Compound & Space group & Case & experimental value & Theory & Remark & Result \\
\hline
ordered Hf₀.₅Ti₀.₅S₂ & C2/m & freestanding sheet, 2 ML & - & rVV10 & doubtful: the cells may differ in a second way, such as a distortion that only some of them made, so their differences needn't come from the stated change & calculated minimum direct band gap 0.450 eV \\
V2AuS4 & Imm2 & (110) surface, 12.3 Å film & - & HSE & - & calculated minimum direct band gap 0.813 eV \\
LaYO₂Te & I4mm & (100)-oriented surface, 8.0 Å thick & - & HSE & - & calculated minimum direct band gap 1.815 eV \\
GaAlNP & Pmc2₁ & - & - & LDA & doubtful: the gap is so narrow that the bands may be crossed or inverted & calculated minimum direct band gap 0.219 eV \\
Li₂HgHF₆ & C2/m & (100)-oriented surface, 11.2 Å thick & - & HSE03+SOC & doubtful: the gap is so narrow that the bands may be crossed or inverted & calculated minimum direct band gap 0.058 eV \\
ordered Hf₀.₂₅Zr₀.₇₅S₂ & R3̄m & freestanding sheet, 2 ML & - & r2SCAN+D3(BJ) & - & calculated minimum direct band gap 1.378 eV \\
YAgS₂ & - & thin (001)-oriented layer, film thickness ~12 Å, plane indexed on the ordered lattice & - & GGA-PBEsol & - & calculated minimum direct band gap 1.822 eV \\
GeI2 & P-3m1 & - & - & HSE & - & calculated minimum direct band gap 2.626 eV \\
SrBeSbH & P3m1 & - & - & HSE & - & calculated minimum direct band gap 2.762 eV; direction-averaged hole mass mh (harmonic mean) 0.412 m_0 \\
AgAlS2 & Pna21 & (010) surface, 15.7 Å film & bulk AgAlS2 (I-42d): band gap = 3.13 eV (single crystal, room-temperature gap) & mBEEF & - & calculated minimum direct band gap 2.764 eV \\
BiSbSe₃ & Pmn2₁ & freestanding sheet, 2 ML & - & HSEsol & - & calculated minimum direct band gap 1.418 eV; direction-averaged hole mass mh (harmonic mean) 0.657 m_0 \\
LiCaBi & Pnma & (100)-oriented surface, 11.5 Å thick & - & HSE & - & calculated minimum direct band gap 0.897 eV \\